Computed values

We ran WC on GeSiW [I4mm] and found that its DOS near EF (about ±0.2 eV) is 0.154 states/eV per atom and its mean magnitude of the group velocity on the Fermi surface is 4.937 10⁵ m/s.

In experiments on ScSi2 (P6/mmm), the volume is 15.02 Å³/atom (diffraction). We ran r2SCAN meta-GGA on ScSi₂ (scandium disilicide) [P2₁/m] and found that its V/N is 17 Å³/atom.

When YZrLi2 [Fm-3m] (on the lattice of YZrZn2) is calculated with WC (remark: doubtful), the mean magnitude of the group velocity on the Fermi surface is 2.428 10⁵ m/s.

We ran HSE06 hybrid DFT on ordered CdSe₀.₂₅Te₀.₇₅ [Pm] (biaxially strained by -1% in the (001) plane) and found that its longest Te bond length in the first coordination shell is 2.861 angstrom and its lattice strain Δd/d0 of the (001) planes is 1.002 %.

We ran DFT (PBEsol) on wurtzite beryllium telluride (biaxially strained by +2.4% in the (0001) plane) and found that its V/N is 23 Å³/atom.

When Cl₄KRbRuS₂ [I4̄m2] is calculated with r2SCAN meta-GGA (remark: without LO-TO splitting), the ω_max(Γ) is 461 1/cm.

We ran DFT-LDA on AuCuO₆V₂ [R3] (remark: doubtful: it includes the strain energy of another functional's geometry) and found that its excess enthalpy over a mechanical mixture of R3̄ CuVO₃ and R3̄ AuVO₃ is 50.88 meV/atom.

We ran r2SCAN meta-GGA on In₃Na₃S₄Se₂ [C2/m] and found that its average high-frequency dielectric constant is 5.729 and its long-wavelength refractive index n∞ averaged over polarisation directions is 2.394.

When Cu2SnSiO6 [Pmm2] is calculated with PBEsol+DMFT (remark: not the ground state), the maximum long-time d-shell magnetic moment in the paramagnetic phase is 0.868 μB and the largest instantaneous d-electron local moment is 0.944 μB.

Experiment gives unstrained Si2N2O (sinoite, Cmc21) a refractive index of 1.855 (at 589 nm, middle principal value). We ran HSE06+BSE on sinoite (disilicon dinitride oxide) (uniaxially strained by -0.5% along [001]) and found that its lowest direct exciton binding energy is 0.518 eV and its RI at 589 nm (incl. excitons) is 1.868.

We ran r2SCAN meta-GGA on SrCaNI [P-6m2] and found that its V/N is 25 Å³/atom.

We ran r2SCAN meta-GGA on BeKP [P6̄m2] and found that its formation energy is -0.6 eV atom⁻¹.